At the PET-OMAD-S (machine-learned potential) level, Ge2SSe (space group P4/mmm) (remark: without LO-TO splitting) shows a highest phonon wavenumber at q = 0 (without LO–TO splitting) of 117 cm⁻¹.
According to PBEsol, scheelite-type NaReO4 (remark: without LO-TO splitting) has a highest phonon wavenumber at q = 0 (without LO–TO splitting) of 961 cm⁻¹.
According to MACE-MPA-0 (machine-learned potential), Zn2SeTe (space group P3m1, No. 156) (remark: without LO-TO splitting) has a highest phonon wavenumber at q = 0 (without LO–TO splitting) of 189 cm⁻¹.
At the PET-OMat-S (machine-learned potential) level, TiCoCuPt (space group P4mm) (remark: without LO-TO splitting) shows a highest phonon wavenumber at q = 0 (without LO–TO splitting) of 224 cm⁻¹.
According to rSCAN, inverse perovskite Ca3PbO (P = 3 GPa) (remark: doubtful: the differences between the cells may be largely numerical noise or rounding; without LO-TO splitting) has a highest phonon wavenumber at q = 0 (without LO–TO splitting) of 328 cm⁻¹.
According to PBEsol+U+D3(BJ), GeSnO2 (space group P4mm, No. 99) (P = 2 GPa) (remark: without LO-TO splitting) has a highest phonon wavenumber at q = 0 (without LO–TO splitting) of 507 cm⁻¹.
According to MACE-MPA-0 (machine-learned potential), SrCaNi5Zn5 (space group Cmm2) (remark: without LO-TO splitting) has a highest phonon wavenumber at q = 0 (without LO–TO splitting) of 242 cm⁻¹.
At the MACE-MPA-0 (machine-learned potential) level, Ni2InSb (space group Fm-3m, No. 225) (remark: without LO-TO splitting) shows a highest phonon wavenumber at q = 0 (without LO–TO splitting) of 141 cm⁻¹.
According to PBE, ZrTiN2 (space group P4/mmm, No. 123) (remark: without LO-TO splitting) has a highest phonon wavenumber at q = 0 (without LO–TO splitting) of 552 cm⁻¹.
According to PET-OMAD-S (machine-learned potential), MoNb2CN2 (space group P3m1, No. 156) (remark: without LO-TO splitting) has a highest phonon wavenumber at q = 0 (without LO–TO splitting) of 662 cm⁻¹.
According to PET-OMAD-S (machine-learned potential), YSc2GaN4 (space group R3m) (remark: without LO-TO splitting) has a highest phonon wavenumber at q = 0 (without LO–TO splitting) of 644 cm⁻¹.
At the CHGNet 0.3.0 (machine-learned potential) level, MgCdZn4O6 (space group P3m1, No. 156) (remark: without LO-TO splitting) shows a highest phonon wavenumber at q = 0 (without LO–TO splitting) of 536 cm⁻¹.
According to GFN1-xTB (tight binding), Al5P2As2Sb (space group R3m, No. 160) (remark: without LO-TO splitting) has a highest phonon wavenumber at q = 0 (without LO–TO splitting) of 421 cm⁻¹.
At the r2SCAN+rVV10 level, rock-salt ZrC (space group Fm-3m, No. 225) (remark: without LO-TO splitting) shows a highest phonon wavenumber at q = 0 (without LO–TO splitting) of 411 cm⁻¹. Measurements on it find a zone-centre TO phonon of 13 THz (zone-centre optical mode, TO and LO not distinguished).
According to PBE, InGaAlP3 (space group P3m1, No. 156) (-2.25% strain applied along the [1-100] axis) (remark: without LO-TO splitting) has a highest phonon wavenumber at q = 0 (without LO–TO splitting) of 424 cm⁻¹.
At the PBEsol level, glaserite-type K3NaSe2O8 (space group P-3m1) (-1.5% uniaxial strain along [1-100]) (remark: without LO-TO splitting) shows a highest phonon wavenumber at q = 0 (without LO–TO splitting) of 904 cm⁻¹.
At the PET-OMat-S (machine-learned potential) level, B1 ScS (remark: without LO-TO splitting) shows a highest phonon wavenumber at q = 0 (without LO–TO splitting) of 304 cm⁻¹.
According to PBE, zinc-blende FeN (space group F-43m, No. 216) (under biaxial strain of +1% in the (001) plane) (remark: without LO-TO splitting) has a highest phonon wavenumber at q = 0 (without LO–TO splitting) of 628 cm⁻¹.
According to SevenNet-0 (machine-learned potential), Al8C3Si3 (space group C2/m, No. 12) (remark: doubtful: it relaxed to a cell whose proportions differ from the given one's by over 8%; without LO-TO splitting) has a highest phonon wavenumber at q = 0 (without LO–TO splitting) of 651 cm⁻¹.
According to PBEsol, InCu7O4 (space group C2/m, No. 12) (biaxially strained by -3% in the (001) plane, cell otherwise fixed) (remark: without LO-TO splitting) has a highest phonon wavenumber at q = 0 (without LO–TO splitting) of 709 cm⁻¹.
According to PBEsol, InGa3Al2P6 (space group P3m1, No. 156) (remark: without LO-TO splitting) has a highest phonon wavenumber at q = 0 (without LO–TO splitting) of 453 cm⁻¹.
At the PBE level, a sheet of HfSTe (+2% biaxial strain in its plane) (remark: without LO-TO splitting) shows a highest phonon wavenumber at q = 0 (without LO–TO splitting) of 269 cm⁻¹.
According to MACE-MPA-0 (machine-learned potential), VNbO4 (space group Pmma, No. 51) (remark: without LO-TO splitting) has a highest phonon wavenumber at q = 0 (without LO–TO splitting) of 638 cm⁻¹.
According to LDA, 2H-WSe2 (space group P6_3/mmc, No. 194) (under biaxial strain of -2% in the (0001) plane) (remark: without LO-TO splitting) has a highest phonon wavenumber at q = 0 (without LO–TO splitting) of 315 cm⁻¹. Experiment gives unstrained WSe2 (P63/mmc) a highest zone-centre phonon of 310 cm⁻¹ (resonant Raman scattering).